Calculated properties

Within Stillinger-Weber (force field), ZnSe (No. 160) is found to have a V/N of 22.8 Å3/atom. Measurements on ZnSe (F-43m) find a volume of 22.76 Å³/atom (diffraction).
Within HSEsol, Sn5GeSi4C2 (No. 8) (biaxial ε_∥ = -1%, (001) plane) is found to have a V/N of 20.8 Å3/atom.
BaIrGe (No. 129) (biaxial ε_∥ = +1.5%, (001) plane) was studied in SevenNet-0 (machine-learned potential), where its V/N equals 29.8 Å3/atom.
Within DFT (PBEsol), NbAu2 (No. 191) (under 12 GPa) is found to have a V/N of 16.0 Å3/atom. In the lab, NbAu2 (P6/mmm) at ambient pressure shows a volume of 16.89 Å³/atom (diffraction).
Within HSEsol, hcp Co is found to have a V/N of 10.5 Å3/atom. As measured, it has a volume of 11.08 Å³/atom (diffraction).
Sn2TeS2 (No. 12) was studied in DFT (LDA), where its V/N equals 24.8 Å3/atom.
Within MACE-MPA-0 (machine-learned potential), rhombohedral BaBiO3 (No. 148) is found to have a V/N of 17.2 Å3/atom. Measurements on it find a volume of 16.58 Å³/atom (diffraction).
NaRhS2 (No. 164) (+1% axial strain in the [11-20] direction) was studied in r2SCAN+D3(BJ)-ATM, where its V/N equals 17.6 Å3/atom.
NaSrScF6 (No. 149) was studied in hybrid DFT (HSE06), where its V/N equals 15.7 Å3/atom.
Ga4PNSb2 (Pmm2) was studied in HISS+SOC, where its V/N equals 21.1 Å3/atom.
BaAg3Pb (No. 107) was studied in PET-OMAD-S (machine-learned potential), where its V/N equals 26.1 Å3/atom.
Within rMS-RPBEl, La2IrRh (No. 225) is found to have a V/N of 22.7 Å3/atom.
Within DFT (PBEsol), Ga2Al3As5 (Imm2) is found to have a V/N of 22.8 Å3/atom.
Within DFT (r2SCAN), GaAl3P2As2 (No. 25) (under 6 GPa) is found to have a V/N of 20.3 Å3/atom.
1T-PdTe2 was studied in hybrid DFT (HSE06), where its V/N equals 24.4 Å3/atom. When PdTe2 (P-3m1) is measured, the volume is 23.90 Å³/atom (113 K, diffraction).
B2 VRu (No. 221) was studied in DFT (PBEsol), where its V/N equals 13.1 Å3/atom. In experiments on VRu (Pm-3m), the volume is 13.37 Å³/atom (diffraction).
Within DFT (r2SCAN), Mn2Mo (No. 69) (remark: doubtful) is found to have a V/N of 14.5 Å3/atom.
NaNbN2 (No. 166) was studied in PET-OMAD-S (machine-learned potential), where its V/N equals 11.8 Å3/atom.
Within SCAN+rVV10, LiNbF6 (No. 225) is found to have a V/N of 14.4 Å3/atom.
RbPbH2 (No. 5) was studied in DFT (r2SCAN), where its V/N equals 30.3 Å3/atom.
Within AM05, YZr2N3 (No. 139) is found to have a V/N of 12.5 Å3/atom.
Sr2N2F (No. 15) was studied in DFT (r2SCAN) (remark: doubtful: two programs disagree under PBEsol), where its V/N equals 17.8 Å3/atom.
Within DFT (PBEsol), L12 ZrPt3 (Pm-3m) is found to have a V/N of 16.0 Å3/atom. As measured, it has a volume of 15.88 Å³/atom (diffraction).
Within DFT (PBEsol), MoCu3 (No. 59) is found to have a V/N of 12.4 Å3/atom.